{"compound": "Lu2ZnSb", "space_group": "No. 38", "method": "r2SCAN meta-GGA", "volume [Å³/atom]": 23.5}
{"compound": "RbLiSe", "space_group": "No. 129", "method": "DFT-LDA", "volume [Å³/atom]": 24.5}
{"compound": "SrCu2Ga", "space_group": "C2/m", "method": "PET-OMAD-S (machine-learned potential)", "volume [Å³/atom]": 20.3, "measured": "SrCu2Ga (R-3m): volume 20.96 Å³/atom (diffraction)"}
{"compound": "Bi2STeCl2", "space_group": "No. 156", "method": "r2SCAN+D3(BJ)", "volume [Å³/atom]": 30.6}
{"compound": "CrRh4", "space_group": "No. 87", "system": "-1% uniaxial strain along [100]", "method": "r2SCAN meta-GGA", "volume [Å³/atom]": 13.6}
{"compound": "ScAl4Sb5", "space_group": "No. 82", "method": "r2SCAN+SOC", "volume [Å³/atom]": 30.8}
{"compound": "Cs2HgGeS4", "space_group": "No. 5", "method": "PET-OMat-S (machine-learned potential)", "volume [Å³/atom]": 32.6}
{"compound": "Bi2O2Se", "space_group": "No. 139", "system": "+2% biaxial strain in the (100) plane", "method": "PET-OMat-S (machine-learned potential)", "volume [Å³/atom]": 19.6, "measured": "unstrained Bi2O2Se (I4/mmm): volume 18.49 Å³/atom (diffraction)"}
{"compound": "CuNb2Sb3", "space_group": "P-4m2", "system": "+1.5% uniaxial strain along [001]", "method": "r2SCAN meta-GGA", "volume [Å³/atom]": 20.0}
{"compound": "rock-salt SrO", "space_group": "Fm-3m", "method": "r2SCAN+D3(BJ)", "volume [Å³/atom]": 17.0, "measured": "volume 14.99 Å³/atom (diffraction)"}
{"compound": "BaSrPdGa", "space_group": "No. 160", "method": "PET-MAD-S 1.6 (machine-learned potential)", "volume [Å³/atom]": 35.7}
{"compound": "Cu4InSn", "space_group": "F-43m", "method": "DFT (PBEsol)", "volume [Å³/atom]": 14.8}
{"compound": "Cs2Al2Sb2S", "space_group": "No. 12", "method": "PET-OMAD-S (machine-learned potential)", "volume [Å³/atom]": 32.8}
{"compound": "Sr4ZnIn", "space_group": "No. 123", "system": "-1.2% uniaxial strain along [001]", "method": "DFT (PBEsol)", "volume [Å³/atom]": 36.7}
{"compound": "Ni3Sb", "space_group": "No. 194", "method": "DFT-LDA", "volume [Å³/atom]": 12.1, "measured": "Ni3Sb (Pmmn): volume 13.02 Å³/atom (diffraction)"}
{"compound": "FeCo4Mn", "space_group": "No. 191", "system": "-2.4% uniaxial strain along [0001]", "method": "r2SCAN meta-GGA", "remark": "doubtful", "volume [Å³/atom]": 11.4}
{"compound": "Rb2ThCl4IBr", "space_group": "No. 8", "method": "DFT (PBEsol)", "volume [Å³/atom]": 35.2}
{"compound": "CdZnI3Br", "space_group": "P1", "method": "MACE-MPA-0+D3(BJ) (machine-learned potential)", "volume [Å³/atom]": 38.3}
{"compound": "LaCr2Si2C", "space_group": "No. 123", "system": "+1% uniaxial strain along [001]", "method": "DFT-LDA", "volume [Å³/atom]": 14.0}
{"compound": "Ba2ZnF6", "space_group": "P-3m1", "system": "-0.75% uniaxial strain along [0001]", "method": "r2SCAN meta-GGA", "volume [Å³/atom]": 14.5}
{"compound": "AlPtNiZn", "space_group": "No. 119", "method": "r2SCAN meta-GGA", "volume [Å³/atom]": 13.0}
{"compound": "Ta6MoRh", "space_group": "No. 65", "method": "DFT (PBEsol)", "volume [Å³/atom]": 16.7}
{"compound": "MgZn2O3", "space_group": "No. 71", "method": "r2SCAN meta-GGA", "volume [Å³/atom]": 9.6}
{"compound": "CdTe", "system": "+1% biaxial strain in the (111) plane", "method": "DFT (PBEsol)", "volume [Å³/atom]": 34.6, "measured": "unstrained CdTe (F-43m): volume 34.01 Å³/atom (diffraction)"}
{"compound": "RbTlCuAuI4", "space_group": "No. 5", "method": "r2SCAN+D3(BJ)", "volume [Å³/atom]": 37.7}
{"compound": "ilmenite-type CaPbO3", "space_group": "No. 148", "method": "r2SCAN meta-GGA", "volume [Å³/atom]": 14.5}
{"compound": "HfSiO4", "space_group": "No. 141", "method": "HSE03", "volume [Å³/atom]": 10.7, "measured": "volume 10.73 Å³/atom (diffraction)"}
{"compound": "Ti6ZnSb2", "space_group": "P-62m", "method": "rMS-RPBEl", "volume [Å³/atom]": 18.0}
{"compound": "CrMn2Pt", "space_group": "No. 123", "method": "DFT (PBEsol)", "remark": "doubtful", "volume [Å³/atom]": 12.3}
{"compound": "CrRu2Ga", "space_group": "No. 225", "method": "r2SCAN meta-GGA", "remark": "doubtful", "volume [Å³/atom]": 13.2}
{"compound": "Sr4GeSeI2", "space_group": "No. 10", "method": "r2SCAN meta-GGA", "volume [Å³/atom]": 36.7}
{"compound": "In6SbPTe4", "space_group": "C2/m", "method": "r2SCAN meta-GGA", "volume [Å³/atom]": 28.0}